Computed values

PBE gives a sheet of alpha-SnSe (space group Pnma) (4 layers) an electron affinity of 3.59 eV. In the lab, SnSe (orthorhombic (GeS-type, Pnma)) shows an electron affinity of 4.03 eV ((100) face, photoemission plus optical absorption).
PBE+D3 predicts that Ge6SnC (space group Cm) (remark: doubtful: it includes the strain energy of another functional's geometry) has a mixing energy relative to Ge3Sn and Ge3C in the P3m1 structure of 15.8 meV per atom.
PBE gives the (001) surface of TaAl12 (space group Im-3) (11.5 Å film) a surface energy σ of 1.05 J/m².
PBEsol predicts that Ir_Ge (q = 0) in ordered IrSi0.25Ge0.75 (space group R3, No. 146) (32-atom cell, chemical potentials of the pure elements) (remark: doubtful: the cell isn't fully relaxed) has a defect formation enthalpy ΔHf of 1.59 eV.
PET-OMat-S (machine-learned potential) gives CdMnO2 (space group Cm) an incompressibility of 97 GPa.
PBEsol predicts that VMo2GeSi5 (space group Cm, No. 8) has a unit-cell parameter a of 11.98 Å, a b lattice parameter of 4.508 Å, a lattice constant c of 4.539 Å, a ρ_calc of 6.302 g/cc, an average nearest-neighbor distance of 2.565 Å and a β angle of the conventional unit cell of 101.3 deg.
PBEsol gives S_P in BaPd2PAs (space group P4/mmm, No. 123) (x_S = 12.5%) (remark: doubtful) an electronic density of states near the Fermi level (within about 0.4 eV) of 0.423 states/eV per atom.
PBEsol predicts that the (010) surface of Al5InAs6 (space group Cm) (12.2 Å film) has an average nearest-neighbor distance of 2.460 Å, a z_max − z_min of the slab's atomic positions of 10.98 Å and a shortest interatomic distance d_min of 2.429 Å.
PBEsol gives a (100) film of W2MoSi6 (about 12 Å thick ({112} on the underlying tetragonal axes), with As for the outermost Si) a theoretical bandgap of 0.00 eV.
PBE+D3 predicts that the (001) facet of NaCl-type CaSe (5.9 Å thin film) has a valence band maximum below the vacuum level of 5.02 eV.
PBEsol predicts that the (11-20) facet of α-NiS (space group P63/mmc, No. 194) (3.4 Å thin film) has a workfunction of 5.01 eV.
LDA predicts that the (010) facet of GeSiN2O (space group Cc, No. 9) (11.3 Å thin film) (remark: doubtful: it includes the strain energy of another functional's geometry) has a surface energy σ of 2.12 J/m².
r2SCAN gives the (001) facet of magnesium carbide MgC2 (space group I4/mmm, No. 139) (11.2 Å thin film) a surface energy σ of 1.09 J/m².
r²SCAN+rVV10 predicts that a sheet of BiSbSe3 (space group R3m) (2 layers) (remark: doubtful) has an electron affinity of 5.07 eV.
PBE predicts that a 2D sheet of Sn2Pt2Se5S3 has an E_mix (reference: SnPtS4 and SnPtSe4 sheets of the same type) of 16.70 meV per atom.
PBE+D3 predicts that the (100) facet of theta-Al2O3 (22.9 Å thin film) has a theoretical bandgap of 4.29 eV. When bulk Al2O3 (θ, C2/m) is measured, the band gap is 7.4 eV.
LDA predicts that In6N2As3Sb (space group P3m1, No. 156) has a theoretical HOMO-LUMO gap of 0.000 eV.
PBE gives the (10-10) facet of iron silicide Fe2Si (space group P-3m1, No. 164) (13.6 Å thin film) a surface energy σ of 2.14 J/m².
WC predicts that a slab cut parallel to the (001) plane of Ag (thickness ~10 Å, Au replacing the outermost Ag atoms) has a workfunction of 5.07 eV.
PBEsol predicts that the (100) surface of MgTaNbO6 (space group P42nm) (9.5 Å film) has a theoretical bandgap of 2.62 eV.
rev-vdW-DF2 predicts that ZrSnS4 (space group P2/m) has a minimum optical phonon frequency ω_min at the Γ point (imaginary modes negative) of 27.54 cm⁻¹.
LDA (VWN) predicts that the (110) facet of Li-Ag-Ga compound LiAg2Ga (space group Fm-3m, No. 225) (9.0 Å thin film) (remark: doubtful: it includes the strain energy of another functional's geometry) has a surface energy σ of 1.01 J/m².
PBE gives Suzuki phase Na6MnCl8 a theoretical maximum gap around the Fermi energy of 2.591 eV and a theoretical HOMO-LUMO gap of 2.591 eV.
r²SCAN+rVV10 predicts that a sheet of BP (space group P63/mmc) (3 layers) has a theoretical minimum direct band gap of 0.401 eV. When BP (F-43m) is measured, the smallest direct gap is 4.25 eV (film, photo- and electroreflectance).
PBE predicts that Cl_i (q = 0) in lithium zinc chloride Li6ZnCl8 (space group Fm-3m, No. 225) (calculated in a cell of 30 atoms) has a cell spin magnetic moment of 1 Bohr magnetons and a highest spin moment of any atom of 0.528 Bohr magnetons.
PBE predicts that the (100) surface of Co2NiSi6 (space group Immm) (7.6 Å film) has a surface energy σ of 1.59 J/m².
PBE+D3(BJ) gives a 2D sheet of gallium sulfide GaS (space group R-3m, No. 166) (3-layer slab) a cleavage energy Ecl of 0.31 J/m².
PBE predicts that the (100) facet of ordered PbSe0.8Te0.2 (space group C2/m, No. 12) (6.3 Å thin film) has a valence band maximum below the vacuum level of 4.50 eV.
PBE0@PBE predicts that a 2D sheet of tetradymite-type Bi2Se2Te (number of layers: 1) has a theoretical minimum direct band gap of 2.515 eV. As measured, bulk Bi2Se2Te (alloy, R-3m) has a band gap of 0.25 eV (ARPES at 10-80 K).
vdW-DF-C09 predicts that the (11-20) facet of Ga2Al3P4As (space group R3m, No. 160) (7.8 Å thin film) has a valence band maximum below the vacuum level of 5.41 eV.
PBE gives MgCdZnHgTe4 (space group Aem2) a directional harmonic mean hole mass ⟨1/mh*⟩⁻¹ of 0.158 m0 and a mixing energy relative to MgCdHg2Te4 and MgCdZn2Te4 in the Pmm2 structure of -1.751 meV per atom.
TPSS predicts that ordered Hf0.6Ti0.4N (space group R-3m, No. 166) has an electronic density of states near the Fermi level (within about 0.4 eV) of 0.371 states/eV per atom.